Crystal  Space group  System  measured  Method  Remark  Result
Si2GeO6  #5  (001)-plane biaxial strain: +3%, cell clamped out of plane  -  PET-MAD-S 1.6 (machine-learned potential)  -  strain-induced change in total energy 6.442 meV atom⁻¹; mean in-plane stress (negative in compression) 2.541 GPa
W4Ti  #166  -  -  EAM (force field)  -  bulk elastic modulus 239 GPa
WO3  P4/nmm  -  WO3 (P21/c): band gap = 2.6 eV (bulk)  HSE06@PBE  -  computed band gap Eg 2.21 eV
AgCu2Ga  P4/mmm  +2% biaxial strain in the (001) plane  -  DFT-PBEsol  doubtful  strain-induced change in total energy 1.509 meV atom⁻¹
ordered Ga0.5Al0.5N  #156  (0001)-plane biaxial strain: -1%  -  DFT-PBEsol  without LO-TO splitting  highest Γ-point phonon frequency 708 cm-1
wurtzite aluminum phosphide  #186  -  AlP (F-43m): Debye temperature = 687 K (300 K)  DFT-PBE  -  elastic Debye temperature θD 535.5 K
LuInN2  P3m1  -  -  GW (G0W0@PBE)  doubtful  computed min. direct gap 1.443 eV
TiCrO3  R3c  -  -  DFT-PBE  -  maximum spin magnetic moment on a single atom 2.023 μB
YFe2CoH6  #38  -  -  MACE-MPA-0 (machine-learned potential)  doubtful: it relaxed to a cell whose proportions differ from the given one's by over 8%  lowest zone-center optical phonon frequency (negative if imaginary) 42.05 cm-1
Mg4HfSnO8  #12  -  -  rVV10  -  electron effective mass 0.35 m_e
Li2MgC2O6  #148  -  -  DFT-PBEsol  -  computed min. direct gap 5.205 eV
AuAgSn2In2  #187  -  -  DFT-PBEsol  -  ΔEf 0.02 eV/atom
double perovskite La2CrFeO6  #148  uniaxially strained by -3% along [1-100]  -  DFT-PBEsol  -  maximum spin magnetic moment on a single atom 3.754 μB; strain-induced change in total energy 0.512 meV atom⁻¹; axial stress under uniaxial loading (tensile positive) -1.981 GPa
Ba2YRuO6  Fm-3m  -  -  DFT-PBEsol  -  ΔEf -2.56 eV/atom
HfSeTe  -  sheet, +1.2% biaxial strain in its plane  -  DFT-PBE  -  ionization potential 4.80 eV
ScMn6Sn4Ge2  P6/mmm  -  -  DFT-PBE  -  atomic volume 16.2 Å³/atom
Ga3B2N5  #119  applied [001]–[110] shear of +3%  -  DFT (LDA)  -  harmonic average of the effective mass of holes over crystal directions 0.517 m_e
Tl4Ga4SSe7  Pm  -  -  rev-vdW-DF2  -  ΔEf -0.35 eV/atom
tungsten tetraboride  #71  using the CrB4 cell parameters  -  DFT-PBEsol  -  ⟨dNN⟩ 1.761 Å; W-site bond length averaged over the 12 nearest neighbours 2.166 Å
LuInTa2O8  P2  +1.5% biaxial strain in the (001) plane  -  DFT-PBEsol  doubtful  harmonic average of the effective mass of holes over crystal directions 1.625 m_e
Tl2Te5  #87  (110)-plane biaxial strain: -0.8%  -  DFT-PBEsol  -  strain-induced change in total energy 0.784 meV atom⁻¹; mean in-plane stress (negative in compression) -0.407 GPa
Ni3PdGe4  #6  -  -  SevenNet-0 (machine-learned potential)  without LO-TO splitting  highest Γ-point phonon frequency 253 cm-1
ZrSiTe  P4/nmm  -  -  DFT (LDA)  doubtful: it relaxed to a cell whose proportions differ from the given one's by over 8%  lowest zone-center optical phonon frequency (negative if imaginary) 83.69 cm-1
TaSi4C5  Imm2  -  -  DFT-PBEsol  -  atomic volume 11.0 Å³/atom
WSeTe  -  free-standing 2D crystal  -  DFT-PBE  -  CBM depth below vacuum 3.50 eV
CuScO2  P3m1  at 4 GPa  CuScO2 (P63/mmc) at ambient pressure: volume = 12.78 Å³/atom (200 K, diffraction)  PBEsol+U  -  atomic volume 11.6 Å³/atom
GaAl2BN4  #6  -  -  PET-OMat-S (machine-learned potential)  -  lowest zone-center optical phonon frequency (negative if imaginary) -89.39 cm-1
Pd2Co6GeSi7  Pm  -  -  DFT-r2SCAN  -  computed band gap Eg 0.00 eV
PbHgZnS3  #156  -  -  PBE0@PBE  -  computed min. direct gap 2.323 eV
ordered In0.5Al0.5P  #115  uniaxially strained by -3% along [001]  In0.5Al0.5P (alloy, F-43m): smallest direct gap = 2.61 eV (film, 6e+17 carriers per cm³, p-type cladding layer in laser structure, photoreflectance)  B3PW91  -  computed min. direct gap 2.944 eV
MgSnSeTe  #187  -  -  r2SCAN+D3(BJ)  -  near-Fermi-level density of states (DOS, window half-width ≈ 0.2 eV) 0.510 states/eV per atom
ordered In0.5Al0.5Sb  #160  (0001)-plane biaxial strain: +0.75%  -  MACE-MPA-0 (machine-learned potential)  -  lowest zone-center optical phonon frequency (negative if imaginary) 40.70 cm-1